Computed values

According to r2SCAN, Ta6NbC7 (R-3m) (at 9 GPa) has a volume per atom of 10.9 Å³ per atom.
According to vdW-DF-cx, pyrochlore Y2Mn2O7 has a directionally averaged hole effective mass (harmonic mean) of 1.939 m₀ and a largest local magnetic moment (spin contribution) of 2.755 Bohr magnetons.
According to rev-vdW-DF2, W2MoSi6 (C222) ((001)-plane biaxial strain: -1%) has a calculated band gap of 0.00 eV.
According to PBE, Cd2SSe (P-4m2) has a length of lattice vector a of 4.289 Å, a unit-cell edge length c of 6.067 Å, a mass per unit volume of 4.997 g cm⁻³, a mean NN distance of 2.606 Å, a min. Cd–1NN distance of 2.585 Å and a longest center-to-vertex distance in the Cd coordination polyhedron of 2.670 Å.
According to MACE-MPA-0 (machine-learned potential), ReMoO6 (Pmm2) ([010] axis strained uniaxially by -1.5%) has a volume per atom of 14.0 Å³ per atom.
According to PET-OMAD-S (machine-learned potential), β-tridymite SiO2 (P6_3/mmc) (+2.4% uniaxial deformation along [11-20], cell otherwise fixed) has a strain energy of 6.658 meV atom⁻¹ and a uniaxial stress (tension positive) of 5.143 GPa.
At the PBEsol level, LaScInN3 (Imm2) (remark: doubtful: the gap is so narrow that the bands may be inverted) shows an electron effective mass of 0.22 m₀.
At the PBE level, CoZnO2 (P3m1) (+1.5% biaxial strain in the (0001) plane) (remark: not the ground state) shows a volume per atom of 12.3 Å³ per atom.
According to r2SCAN, WC-type NbN ((11-20)-plane biaxial strain: +1.5%) has a DOS within ~0.2 eV of E_F of 0.066 states/eV per atom.
At the LDA level, Sc3GaAl2N6 (Amm2) ((100)-plane biaxial strain: -1.2%) shows a calculated band gap of 1.44 eV.
According to r2SCAN, β-Sn3N4 (P63/m) (-1% biaxial strain in the (0001) plane) has a calculated direct band gap of 0.634 eV. In the lab, unstrained Sn3N4 (γ, spinel, Fd-3m) shows a band gap of 1.55 eV.
At the PBE level, Nb3IrCo4B2 (P4/mbm) shows an E_form of -0.29 eV atom⁻¹.
At the PBEsol level, Rb2SiF6 (Fm-3m) ([111] axis strained uniaxially by +1%) (remark: without LO-TO splitting) shows an ω_max(Γ) of 714 cm^-1. Experiment gives unstrained Rb2SiF6 (Fm-3m) a highest zone-centre phonon of 732 cm⁻¹ (powder, infrared absorption in Nujol mull).
According to PBEsol, TaW (Cmmm) ((100)-plane biaxial strain: -2.4%) has a volume per atom of 16.1 Å³ per atom.
At the PBE+D4 level, rock-salt RbCl (Fm-3m) shows a volume per atom of 36.7 Å³ per atom. Experimentally, it has a volume of 35.60 Å³/atom (diffraction).
According to PBEsol, a 2D form of MoS2 (at the lattice parameters of MoSe2) (remark: without LO-TO splitting) has an ω_max(Γ) of 452 cm^-1.
At the PBE level, GaAl2N3 (Cm) ((001)-plane biaxial strain: +2.4%) shows a length of lattice vector a of 11.86 Å, a lattice constant b of 3.235 Å, a unit-cell edge length c of 7.368 Å, a mass per unit volume of 4.039 g cm⁻³, a mean NN distance of 1.927 Å and a min. Ga–1NN distance of 1.972 Å.
According to r2SCAN, Hf2SnSiO8 (I-4m2) has a frequency of the lowest Γ-point optical mode (negative values denote imaginary frequencies) of 45.47 cm^-1, a relative permittivity ε_r (electronic contribution, averaged over directions) of 4.005, a mean long-wavelength refractive index of 2.001 and a birefringence n_∥ − n_⊥ relative to the optic axis of 0.106.
At the GFN1-xTB (tight binding) level, Nb3MoS7Se (P3m1) (remark: doubtful: it relaxed to a cell whose proportions differ from the given one's by over 8%; without LO-TO splitting) shows an ω_max(Γ) of 365 cm^-1.
According to HSE06, Co3InSnS2 (R-3m) has a calculated band gap of 0.93 eV.
According to LAK, Ag6STeI2 (C2) ([001] axis strained uniaxially by -1.5%) has a calculated band gap of 1.09 eV.
At the LDA level, GeSi9 (R3m) (+3% biaxial strain in the (0001) plane) (remark: doubtful) shows a strain energy of 23.04 meV atom⁻¹.
At the HSE06@PBE level, RbLiTa2O6 (R3m) shows a calculated direct band gap of 4.468 eV.
According to LDA, Ge has an incompressibility of 71 GPa. Measurements on Ge (Fd-3m) find a bulk modulus of 75.8 GPa (diamond cubic).